DFT results

Q: What does rev-vdW-DF2 give for Br3F [Cmc21] (at 2 GPa)?
A: The volume is 24 A^3/atom.

Task: estimate the AM05 result for cubic LaZr [Pm-3m].
Answer: volume 27 A^3/atom

Q: What does DFT (r2SCAN) give for monoclinic BeCuGaS3 [Cc]?
A: The volume is 17 A^3/atom.

Task: estimate the DFT-PBEsol result for 3R-ScCuO2 (+1.5% biaxial strain in the (11-20) plane).
Answer: volume 13 A^3/atom
As measured, unstrained ScCuO2 (R-3m) has a volume of 12.75 Å³/atom (diffraction).

Q: What does DFT-PBEsol give for Ag2CdSiSe3Te [Cm] (at 1.5 GPa)?
A: The volume is 26 A^3/atom.

Q: What does DFT (r2SCAN) give for cubic MnZnSc4Se8 [F-43m]?
A: The volume is 24 A^3/atom.

Q: What does DFT (r2SCAN) give for scheelite-type ScVO4 [I41/a]?
A: The volume is 10 A^3/atom.
In experiments on ScVO4 (I41/amd), the volume is 11.79 Å³/atom (296 K, diffraction).

Task: estimate the SevenNet-0 (machine-learned potential) result for Mg2Ge2SbPAs2 [P1].
Answer: volume 26 A^3/atom

Q: What does PBE+U give for BaLa2Mn2O7 [Cmcm]?
A: The volume is 14 A^3/atom.

Q: What does DFT (LDA) give for tetragonal CaCoSb2 [P4/nmm] (at 4 GPa)?
A: The volume is 20 A^3/atom.

Task: estimate the DFT-PBEsol result for CdLi4As2 [R-3m].
Answer: volume 17 A^3/atom

Task: estimate the rev-vdW-DF2 result for ScSbTe3 [Cmc21].
Answer: volume 32 A^3/atom

Q: What does MACE-MPA-0 (machine-learned potential) give for monoclinic Sr2Ni2CP2 [C2/m]?
A: The volume is 18 A^3/atom.

Task: estimate the PET-OMat-S+D3(BJ) (machine-learned potential) result for monoclinic Mg2SnHgSe4 [C2/m].
Answer: volume 23 A^3/atom

Q: What does DFT (r2SCAN) give for tetragonal Sc5Fe4Ga [P4/mmm]?
A: The volume is 17 A^3/atom.

Q: What does DFT-PBEsol give for orthorhombic Ta3Al4 [Immm]?
A: The volume is 16 A^3/atom.

Q: What does hybrid DFT (HSE06) give for orthorhombic Cu2Au3Sn [Cmmm]?
A: The volume is 17 A^3/atom.

Task: estimate the rigid-ion Morse (force field) result for tetragonal ordered Zr0.5Ti0.5O2 [P-421m].
Answer: volume 12 A^3/atom

Q: What does DFT (r2SCAN) give for trigonal CdTiSO6 [P-31c]?
A: The volume is 11 A^3/atom.

Task: estimate the MACE-MPA-0 (machine-learned potential) result for VCoSi [P-62m].
Answer: volume 12 A^3/atom
Experiment gives VCoSi (Pnma) a volume of 12.23 Å³/atom (293 K, diffraction).

Task: estimate the rev-vdW-DF2 result for TaV3O8 [R-3].
Answer: volume 10 A^3/atom

Q: What does DFT-PBEsol give for tetragonal La2Er2In2O [I4/mmm]?
A: The volume is 26 A^3/atom.

Task: estimate the DFT (r2SCAN) result for trigonal TiCuAgF8 [P3m1] (at 4 GPa).
Answer: volume 12 A^3/atom

Q: What does hybrid DFT (HSE06) give for tetragonal Ta4Fe2NiPdSn4 [I-4]?
A: The volume is 18 A^3/atom.